Computed values

Calculations on AgBiPI (R3m) with MACE-MPA-0+D3(BJ) (machine-learned potential) yield a ΔHf of -0.12 eV/atom. Calculations on COTl2 (P3m1) with LAK (remark: doubtful: it includes the strain energy of another functional's geometry) yield a ΔHf of 0.56 eV/atom. Calculations on K2V5O10 (P1) with PBE+U yield a ΔHf of -2.45 eV/atom. With LDA, we obtain for Sb2W (Fdd2) (remark: doubtful: it includes the strain energy of another functional's geometry) a ΔHf of 0.36 eV/atom. Calculations on galena (lead sulphide) with rev-vdW-DF2 yield a ΔHf of -0.66 eV/atom. Experimentally, it has a formation enthalpy of -98.3 kJ/mol (cubic, 298 K). Calculations on CoFe6Pd (Amm2) with PBE (remark: doubtful: it includes the strain energy of another functional's geometry) yield a ΔHf of 0.04 eV/atom. With LDA, we obtain for Co2H6SnZr (Amm2) (spins ferromagnetic) (remark: doubtful: it includes the strain energy of another functional's geometry) a ΔHf of -0.28 eV/atom. Calculations on Ga5In5La2Pt (I-4m2) with PET-OMat-S (machine-learned potential) yield a ΔHf of -0.39 eV/atom. Calculations on AuCl3Li2 (P-3m1) with PET-MAD-S 1.6 (machine-learned potential) yield a ΔHf of -1.34 eV/atom. Calculations on Cd2PbS3 (Cc) (P1 order) with PBEsol yield a ΔHf of -0.51 eV/atom. Calculations on NbSi6TiW (P2) with r2SCAN yield a ΔHf of -0.45 eV/atom. With PBE+D3(BJ), we obtain for 1T-platinum(IV) selenide a ΔHf of -0.37 eV/atom. With WC, we obtain for LuI2 (Fm-3m) (remark: doubtful: it includes the strain energy of another functional's geometry) a ΔHf of -1.03 eV/atom. With PBE, we obtain for Ni4Ge3As9 (Cm) a ΔHf of -0.17 eV/atom. With MACE-MPA-0+D3(BJ) (machine-learned potential), we obtain for PtSSe (P3m1) (P3m1 order with 12% unlike pairs) a ΔHf of -0.40 eV/atom. With PBEsol, we obtain for AgInSn2 (P-6m2) a ΔHf of 0.05 eV/atom. Calculations on CPbSiSn (P3m1) with PBE yield a ΔHf of 0.47 eV/atom. With PET-OMat-S (machine-learned potential), we obtain for C3Ge3HfSi5 (P3m1) a ΔHf of 0.09 eV/atom. With PBE, we obtain for ClH2LiO (Cmcm) (remark: doubtful: it includes the strain energy of another functional's geometry) a ΔHf of -1.37 eV/atom. Experiment gives it a formation enthalpy of -712.5 kJ/mol (powder, 298.15 K, National Bureau of Standards evaluation of thermochemical measurements). With SevenNet-0 (machine-learned potential), we obtain for InNbO4 (indium orthoniobate) (Cmmm) a ΔHf of -2.16 eV/atom. Calculations on ordered Ga0.5Al0.5Sb (C2/m) with PBE yield a ΔHf of 0.03 eV/atom. Calculations on TaMo2N3 (P-3m1) with r2SCAN yield a ΔHf of -0.67 eV/atom. With PBE, we obtain for MoNbS2Se2 (P3m1) (remark: doubtful: it includes the strain energy of another functional's geometry) a ΔHf of -0.83 eV/atom. Calculations on ordered Si0.5Ge0.5 (I-4m2) with LDA yield a ΔHf of 0.24 eV/atom.